{"formula": "HfSn₂PtSe₈", "sg": "C2/m, no. 12", "xc": "MACE-MPA-0 (machine-learned potential)", "remark": "without LO-TO splitting", "top optical phonon [cm-1]": 194}
{"formula": "ordered Zr₀.₅Ti₀.₅O₂", "sg": "Cmmm, no. 65", "xc": "PET-MAD-S 1.6+D3(BJ) (machine-learned potential)", "remark": "without LO-TO splitting", "top optical phonon [cm-1]": 801, "expt.": "Zr0.5Ti0.5O2 (alloy, Pbcn): highest zone-centre phonon 799 cm⁻¹ (Raman spectroscopy)"}
{"formula": "Ta2VCN2", "sg": "Pm", "xc": "MACE-MPA-0 (machine-learned potential)", "remark": "without LO-TO splitting", "top optical phonon [cm-1]": 572}
{"formula": "GeSi2", "sg": "Imm2", "case": "+1.6% biaxial strain in the (001) plane, other dimensions held", "xc": "LDA", "remark": "without LO-TO splitting", "top optical phonon [cm-1]": 472}
{"formula": "2H-SiC", "case": "[0001], [11̄00] shear strain component = +2.25%", "xc": "PBEsol", "remark": "without LO-TO splitting", "top optical phonon [cm-1]": 828, "expt.": "unstrained SiC (3-layer polytype, F-43m): highest zone-centre phonon 795 cm⁻¹ (Raman)"}
{"formula": "ordered Sb₂S₁.₅Te₁.₅", "sg": "C2/m, no. 12", "xc": "SevenNet-0+D3(BJ) (machine-learned potential)", "remark": "without LO-TO splitting", "top optical phonon [cm-1]": 224}
{"formula": "Hf₂Si", "sg": "R3̄m, no. 166", "case": "lattice parameters set to Ti₂Si values", "xc": "PBE", "remark": "without LO-TO splitting", "top optical phonon [cm-1]": 455}
{"formula": "As₃Sb", "sg": "Pm, no. 6", "case": "pressure: 0.5 GPa", "xc": "PBEsol", "remark": "without LO-TO splitting", "top optical phonon [cm-1]": 212}
{"formula": "ordered WSe₀.₅Te₁.₅", "case": "2D slab", "xc": "r²SCAN", "remark": "without LO-TO splitting", "top optical phonon [cm-1]": 266}
{"formula": "rock-salt YBi", "xc": "r²SCAN", "remark": "without LO-TO splitting", "top optical phonon [cm-1]": 138}
{"formula": "Y₂ScGaN₄", "sg": "Cm, no. 8", "xc": "PET-OMAD-S+D3(BJ) (machine-learned potential)", "remark": "without LO-TO splitting", "top optical phonon [cm-1]": 624}
{"formula": "Cu₃CS", "sg": "Amm2, no. 38", "xc": "PET-OMat-S (machine-learned potential)", "remark": "without LO-TO splitting", "top optical phonon [cm-1]": 572}
{"formula": "ordered Si₀.₅Ge₀.₅", "sg": "P3m1, no. 156", "xc": "PET-OMat-S (machine-learned potential)", "remark": "without LO-TO splitting", "top optical phonon [cm-1]": 467, "expt.": "Si0.5Ge0.5 (diamond-type random alloy, Fd-3m): highest zone-centre phonon 490 cm⁻¹ (film, 300 K, Raman scattering)"}
{"formula": "Pt10Tl2AsP", "sg": "Pmmm", "xc": "PET-OMAD-S (machine-learned potential)", "remark": "without LO-TO splitting", "top optical phonon [cm-1]": 319}
{"formula": "half-Heusler YNiBi", "sg": "F4̄3m, no. 216", "case": "+3% biaxial strain in (001), no Poisson relaxation", "xc": "PET-OMAD-S (machine-learned potential)", "remark": "without LO-TO splitting", "top optical phonon [cm-1]": 173}
{"formula": "ZnLa₂P₂Te", "sg": "P6̄m2, no. 187", "case": "+0.75% (0001) biaxial strain", "xc": "PBE", "remark": "without LO-TO splitting", "top optical phonon [cm-1]": 416}
{"formula": "Ge4S5TeSe2", "sg": "Cm", "xc": "PET-MAD-S 1.6 (machine-learned potential)", "remark": "without LO-TO splitting", "top optical phonon [cm-1]": 330}
{"formula": "CdSiMoO₆", "sg": "P312, no. 149", "case": "uniaxially strained by +3.6% along [11̄00], zero transverse strain", "xc": "PBEsol", "remark": "without LO-TO splitting", "top optical phonon [cm-1]": 758}
{"formula": "gamma-Si₃N₄", "case": "pressure: 4.5 GPa", "xc": "PBEsol", "remark": "without LO-TO splitting", "top optical phonon [cm-1]": 973, "expt.": "Si3N4 (P63/m) at ambient pressure: highest zone-centre phonon 1047 cm⁻¹ (Raman)"}
{"formula": "ordered WGe₀.₇₅Si₁.₂₅", "sg": "Cm, no. 8", "xc": "PET-MAD-S 1.6 (machine-learned potential)", "remark": "without LO-TO splitting", "top optical phonon [cm-1]": 412}
{"formula": "WZ GaAs", "case": "[0001] axis strained uniaxially by +1.5%", "xc": "r²SCAN", "remark": "without LO-TO splitting", "top optical phonon [cm-1]": 269, "expt.": "GaAs (P63mc): highest zone-centre phonon 267 cm⁻¹ (nanostructure, Raman scattering at room temperature)"}
{"formula": "GeBi2Se2Te2", "sg": "Pmm2", "xc": "PET-OMAD-S (machine-learned potential)", "remark": "without LO-TO splitting", "top optical phonon [cm-1]": 203}
{"formula": "Sc₂Ge₂Te₅", "sg": "P3̄m1, no. 164", "xc": "rVV10", "remark": "without LO-TO splitting", "top optical phonon [cm-1]": 227}
{"formula": "ordered Si₀.₁₂₅Ge₀.₈₇₅", "sg": "P4̄3m, no. 215", "xc": "MACE-MPA-0 (machine-learned potential)", "remark": "without LO-TO splitting", "top optical phonon [cm-1]": 341}
{"formula": "ordered CdS₀.₅Se₀.₅", "sg": "R3m, no. 160", "xc": "PBEsol", "remark": "without LO-TO splitting", "top optical phonon [cm-1]": 286}
{"formula": "GaAlSbBi", "sg": "P3m1, no. 156", "xc": "WC", "remark": "without LO-TO splitting", "top optical phonon [cm-1]": 311}
{"formula": "ordered Mg₀.₅Cd₀.₅Te", "sg": "I4̄2d, no. 122", "xc": "PBE", "remark": "without LO-TO splitting", "top optical phonon [cm-1]": 247}
{"formula": "Ba₂BiNbO₆", "sg": "Amm2, no. 38", "xc": "MACE-MPA-0 (machine-learned potential)", "remark": "without LO-TO splitting", "top optical phonon [cm-1]": 705}
{"formula": "Cu₂Nb₂O₇", "sg": "C2, no. 5", "xc": "CHGNet 0.3.0 (machine-learned potential)", "remark": "without LO-TO splitting", "top optical phonon [cm-1]": 828}
{"formula": "PbTiN₂", "sg": "P3m1, no. 156", "xc": "PBE+D3(BJ)", "remark": "without LO-TO splitting", "top optical phonon [cm-1]": 759}
{"formula": "Sr2AlNbO6", "sg": "P4/mmm", "xc": "PBE", "remark": "without LO-TO splitting", "top optical phonon [cm-1]": 726}
{"formula": "BC₂As", "sg": "Pmm2, no. 25", "case": "+2% (100) biaxial strain", "xc": "PBEsol", "remark": "without LO-TO splitting", "top optical phonon [cm-1]": 909}